First-principles data

DFT (LDA) run on TaWMo in Fmm2, (100) surface, 4.7 Å film finished: calculated band gap = 0.00 eV
r2SCAN+D3(BJ) run on ZnCdCl4 in C2/m finished: calculated band gap = 4.29 eV
HSE06@PBE run on Na2O in Fm-3m, (111) surface, 12.8 Å film finished: calculated band gap = 3.03 eV
HSE06@PBE run on cotunnite (PbCl2) in Pnma finished: calculated band gap = 4.76 eV [expt.: band gap = 4.88 eV (orthorhombic, 298 K)]
DFT-PBE run on Nb2CTe in Imm2 finished: calculated band gap = 0.00 eV
DFT (LDA) run on Ga2Al2PN3 in I-42m finished: calculated band gap = 0.68 eV
DFT (LDA) run on GaCoHf (10-10) in P-62m, t_film = 6.0 Å finished: calculated band gap = 0.00 eV
DFT-PBE run on wurtzite GaAs finished: calculated band gap = 0.15 eV [expt.: GaAs (zincblende, F-43m): band gap = 1.43 eV]
HSE06@PBE run on W2S3Te in Pmn2_1, isolated sheet, 1L finished: calculated band gap = 2.12 eV
HSE06@PBE run on GaAlO3 in R-3, (0001) surface, 17.7 Å film finished: calculated band gap = 5.60 eV [expt.: GaAlO3 (alloy, R-3c): band gap = 6.45 eV (film, XPS energy-loss onset)]
hybrid DFT (HSE06) run on ZnTe (110), t_film = 4.3 Å finished: calculated band gap = 3.25 eV [expt.: bulk ZnTe (cubic, F-43m): band gap = 2.2 eV (298 K)]
PBE+D3 run on antifluorite Rb2Se in Fm-3m, (110) surface, 5.7 Å film finished: calculated band gap = 1.57 eV
DFT (LDA) run on Mg2HgCdSe4 in Pmm2 finished: calculated band gap = 0.90 eV
HSEsol run on MgZnSSe in P3m1 finished: calculated band gap = 2.85 eV
DFT (LDA) run on GaAlCd2Y6S14 in P3 finished: calculated band gap = 2.03 eV
HSE06@PBE run on MgCdZn2O4 in P3m1 finished: calculated band gap = 1.97 eV
DFT-PBEsol run on W4Mo, (100) film, about 13 Å thick ({211} on the underlying cubic axes), with Ru for the outermost W finished: calculated band gap = 0.00 eV
rSCAN run on SnGeTe2 in Pm finished: calculated band gap = 0.24 eV
DFT-PBEsol run on Nb3Zr2C2N3 in Cm finished: calculated band gap = 0.00 eV
DFT (LDA) run on orthorhombic SnCaO3 finished: calculated band gap = 2.79 eV [expt.: band gap = 4.6 eV (powder, diffuse reflectance)]
HSE06@PBE run on MoWS4 in Cm finished: calculated band gap = 1.49 eV [expt.: MoWS4 (alloy, P63/mmc): band gap = 1.4 eV (photoluminescence at ambient conditions)]
HSE06@PBE run on BeNaCsF4 in P6_3 finished: calculated band gap = 8.50 eV
DFT (r2SCAN) run on SrCa3 (111) in Pm-3m, t_film = 6.4 Å finished: calculated band gap = 0.00 eV
PBE+D3(BJ) run on BiSb (001) in P2/m, t_film = 12.8 Å finished: calculated band gap = 0.00 eV
HSE06@PBE run on B3P2Sb in P3m1 finished: calculated band gap = 0.87 eV
PBE0@PBE run on In2Ba4S5Te2 in P4/mbm finished: calculated band gap = 3.53 eV
DFT (LDA) run on Ni4Ti4SiGe3 in Pm finished: calculated band gap = 0.00 eV
hybrid DFT (HSE06) run on SnO in Pnma, sheet, 2 layers finished: calculated band gap = 2.95 eV [expt.: SnO (P4/nmm): optical gap = 4.2 eV (nanostructure, 1 layer, electron energy-loss onset)]
DFT-PBE run on CuInSe2 in Pmn21, (100) surface, 8.3 Å film finished: calculated band gap = 0.42 eV [expt.: CuInSe2 (phase not stated): band gap = 1.04 eV (direct, p-type)]
DFT-PBE run on TaNbC2 (110) in P4/mmm, t_film = 8.9 Å finished: calculated band gap = 0.00 eV
DFT (LDA) run on SiPb (11-20) in P6_3mc, t_film = 8.8 Å finished: calculated band gap = 0.28 eV
DFT-PBEsol run on Y2O3 in R-3c finished: calculated band gap = 4.36 eV [expt.: Y2O3 (Ia-3): band gap = 5.6 eV (approximate value)]